Computed values

PBEsol-1/2 predicts that Cd4As2Br3 in Pa-3 (on the r2SCAN+rVV10 structure) has a calculated band gap of 1.45 eV.
In the lab, KNb3O8 (Cmcm) shows a = 3.799, b = 21.16, c = 8.903 Å (diffraction, on the paper's own axes). HSE06 gives orthorhombic KNb<sub>3</sub>O<sub>8</sub> (potassium niobium oxide) in Cmcm a lattice constant a of 3.784 Å, a lattice constant b of 21.485 Å and a lattice constant c of 8.966 Å.